Computed values

Formula, Space group, Case, Method, Remark, Result, expt.
theta-TaN, P-6m2, -, DFT-LDA, doubtful: it includes the strain energy of another functional's geometry, formation energy -1.61 eV per atom, TaN (phase not stated): formation enthalpy -1.308 eV/atom (298 K)
γ-MoC, -, uniaxially strained by -1.5% along [11-20], DFT (PBEsol), -, cell parameter along the c axis 2.812 Å; ρ_calc 8.900 g/cm³; mean nearest-neighbour distance 2.172 Å; shortest C–neighbor distance in the first coordination shell 2.172 Å; longest center-to-vertex distance in the C coordination polyhedron 2.183 Å; mean lateral strain ε_lat 0.330 %, "unstrained MoC (WC type, P-6m2): density 8.774 g/cm³ (298 K, theoretical, from lattice constants); unstrained MoC (γ, hexagonal, P-6m2): c = 2.809 Å"
antifluorite Li2Se, Fm-3m, -, GW (G0W0 from LDA), -, calculated lowest direct band-gap energy E_dir 4.992 eV, -
MgAu, P4/nmm, -, DFT-LDA, -, N(E) within ~0.2 eV of EF 0.336 states/eV per atom; Fermi-surface average of vF 9.576 10⁵ m/s, -
ordered AlAs0.5Sb0.5, P-4m2, at 1 gigapascals, WC, -, orientationally averaged effective hole mass (harmonic average) 0.189 mₑ, -
CoPtIrAl3, P4mm, -, PET-OMat-S (machine-learned potential), -, formation energy -0.82 eV per atom, -
CuAl3, P4/mmm, -, DFT (PBEsol), -, basal-plane resistivity scaling figure of merit (ρ0λ) 6.717 10⁻¹⁶ Ω m²; ρλ figure of merit for c-axis transport 8.996 10⁻¹⁶ Ω m², -
zinc-blende GaAs, -, +3% (001) biaxial strain, mBJ, -, calculated lowest direct band-gap energy E_dir 1.076 eV, "unstrained GaAs (zincblende, F-43m): band gap 1.4 eV"
Nb2RuC, P63/mmc, -, DFT (PBEsol), -, bulk modulus 257 GPa, -
AgAl3, Cmmm, on the lattice of CuAl3, DFT (PBE), -, N(E) within ~0.2 eV of EF 0.344 states/eV per atom, -
Ti2InC, P6_3/mmc, at 5 gigapascals, DFT (PBEsol), -, 300 K lattice-scattering resistivity in the basal plane 7.865 μΩ cm; c-axis electron-phonon resistivity at 300 K 35.68 μΩ cm; EPC constant λ 0.124; electron mean free path at 300 K 19.50 nm, "Ti2InC (P63/mmc) at ambient pressure: resistivity 20 μΩ cm (300 K), resistivity 20 μΩ cm (polycrystal, 295 K)"
LaCu2, P6/mmm, "uniaxially strained by +2.4% along [0001], zero transverse strain", DFT (PBEsol), -, bulk resistivity at room temperature 17.8 μΩ cm, -
CdSnS2, R3m, lattice parameters set to CdZnS2 values, PET-MAD-S 1.6 (machine-learned potential), without LO-TO splitting, top zone-centre optical mode 298 1/cm, -
AgScO2, P6_3/mmc, -, DFT (r2SCAN), -, calculated band gap Eg 2.56 eV, "AgScO2 (R-3m): optical gap 3.8 eV (powder, diffuse reflectance)"
antiperovskite Ca3NBi, Pm-3m, -, MS2, doubtful: it includes the strain energy of another functional's geometry, formation energy -1.04 eV per atom, -
rock-salt NaBr, Fm-3m, at 6 GPa, DFT (PBEsol), -, bulk modulus 48 GPa, "NaBr (cubic, Fm-3m) at ambient pressure: bulk modulus 19 GPa (polycrystal, 293 K)"
delafossite CuGaO2, -, uniaxially strained by +1.2% along [0001], DFT (PBEsol), -, calculated lowest direct band-gap energy E_dir 1.563 eV, "unstrained CuGaO2 (Pna21): band gap 1.47 eV (powder, diffuse reflectance absorption edge)"
In2AlN3, P-3m1, +4.5% shear strain between [0001] and [11-20], DFT (PBE), -, calculated lowest direct band-gap energy E_dir 1.221 eV, -
fcc Ir, -, -, DFT (r2SCAN), -, cell volume per atom 14.2 Å^3/atom, volume 14.15 Å³/atom (diffraction)
IrO2, P42/mnm, at 1.5 GPa, PBEsol+SOC, -, N(E) within ~0.2 eV of EF 0.449 states/eV per atom, -
Ti2RuCu, P4mm, -, r2SCAN+D3(BJ), -, cell volume per atom 14.1 Å^3/atom, -
rock-salt SnAs, -, at 1.5 gigapascals, PET-MAD-S 1.6 (machine-learned potential), -, cell volume per atom 23.4 Å^3/atom, -
rock-salt LuS, -, -, DFT (r2SCAN), -, EPC constant λ 0.898; electron mean free path at 300 K 3.519 nm, -
RhCuIn2, P4/mmm, -, DFT (PBEsol), -, N(E) within ~0.2 eV of EF 0.460 states/eV per atom; Fermi-surface average of vF 5.710 10⁵ m/s; polycrystalline shear modulus in the Voigt-Reuss-Hill approximation 27.40 GPa; VRH-averaged elastic modulus E 76.86 GPa; C11 140.6 GPa; C12 125.5 GPa, -
antifluorite Li2Te, -, -, PET-OMAD-S+D3(BJ) (machine-learned potential), -, isotropic average of the lattice thermal conductivity tensor at 300 K 9.871 W/m-K; average κL at 300 K (isotopically pure) 10.65 W/m-K, -
LaPb3, Pm-3m, -, DFT (PBEsol), -, lattice constant a 4.881 Å; ρ_calc 10.86 g/cm³; mean nearest-neighbour distance 3.451 Å, a = 4.89 Å (L1_2)
BeZnS2, P3m1, +2% uniaxial strain along [0001], DFT-LDA, -, cell volume per atom 16.4 Å^3/atom, -
InPd2Sb, P-6m2, -, DFT (PBEsol), -, cell volume per atom 19.8 Å^3/atom, -
Ge3C, P-4m2, -, DFT (PBEsol), -, cell volume per atom 16.8 Å^3/atom, -
TaNb, P4/nmm, -, DFT (PBEsol), without LO-TO splitting, top zone-centre optical mode 218 1/cm, -
K2CaF4, I4/mmm, -, DFT (PBEsol), doubtful, orientationally averaged effective hole mass (harmonic average) 4.798 mₑ, -
purple plague (AuAl2), Fm-3m, -, PET-OMAD-S (machine-learned potential), -, formation energy -0.44 eV per atom, formation enthalpy -30.2 kcal/mol (298 K)